CsVCl3 (P63/mmc) | PBEsol+U (remark: doubtful) | net magnetic moment 0.60 μB per atom
BaSrMnZn2As2O2 (I4mm), biaxial ε∥ = -0.5%, (001) plane | HSE06 | net magnetic moment 0.55 μB per atom
TiVO4 (Pmn21), same cell size and shape as VWO4 | r²SCAN | net magnetic moment 0.17 μB per atom
WFePt6 (P4/mmm) | PBEsol | net magnetic moment 0.00 μB per atom
DyRu2BP (Cmcm) | PBEsol | net magnetic moment 0.97 μB per atom
Ni5AuIn2 (I4/mmm) | AM05 | net magnetic moment 0.04 μB per atom
CrCoPt2 (P4/mmm), biaxial ε∥ = +3%, (001) plane | MGGAC | net magnetic moment 1.36 μB per atom
Ca3NiMnO6 (R-3c), -1.2% biaxial strain in the (11-20) plane | PBEsol+U (remark: not the ground state) | net magnetic moment 0.45 μB per atom
LaFe7O12 (Im-3) | MS-PBEl | net magnetic moment 0.65 μB per atom
W3VS6Se2 (P3m1), P = 1 GPa | HSE03 | net magnetic moment 0.08 μB per atom
Nb5CrMn4 (P4/mmm), biaxial ε∥ = -4.5%, (001) plane | vdW-DF2 | net magnetic moment 0.00 μB per atom
Tm2PdPtBi2 (P-4m2), same cell size and shape as Tm2PdPtSb2 | PBEsol | net magnetic moment 0.53 μB per atom
Fe2WCSn (P4/mmm), +2% biaxial (001) strain at constant perpendicular cell length | BLYP | net magnetic moment 0.74 μB per atom
double perovskite Ba2MnReO6 | PBE+U | net magnetic moment 0.40 μB per atom [experimental value: saturation moment per atom = 0.391 μB]
V2CrS4Se2 (P3m1), +2.25% biaxial (0001) strain at constant perpendicular cell length | r2SCAN+rVV10 | net magnetic moment 0.43 μB per atom
MgMnRh2 (Fm-3m) | r²SCAN (remark: not the ground state) | net magnetic moment 1.04 μB per atom
VAu4 (I4/m), 120° spin spiral | LDA | net magnetic moment 0.00 μB per atom [experimental value: VAu4 (Ni4Mo type, I4/m): saturation moment per atom = 0.184 μB]
NbMn3Pd12 (P4/mmm) | r²SCAN | net magnetic moment 0.89 μB per atom
ZrMn4In (F-43m), spin arrangement: tetrahedral | HSE06 | net magnetic moment 0.00 μB per atom
AuNi2IO6 (R3), on the lattice of AgNi2IO6 | HSE06 (remark: doubtful: the cells may be in different spin or electronic states, so their differences needn't come from the stated change) | net magnetic moment 0.20 μB per atom
MnCr2Co3 (C2/m), same cell size and shape as MnPt2Co3 | HSE06 | net magnetic moment 2.79 μB per atom
full-Heusler Cu2MnSn, spin arrangement: tetrahedral | PBEsol | net magnetic moment 0.00 μB per atom [experimental value: Cu2MnSn (Fm-3m): saturation moment per atom = 1.02 μB]
Ru4Rh3Co (Pm), biaxial ε∥ = +0.8%, (001) plane | r²SCAN | net magnetic moment 0.31 μB per atom
Mn2CoS2O4 (Cm), ε_[010] = -1.6%, uniaxial | rVV10 | net magnetic moment 0.58 μB per atom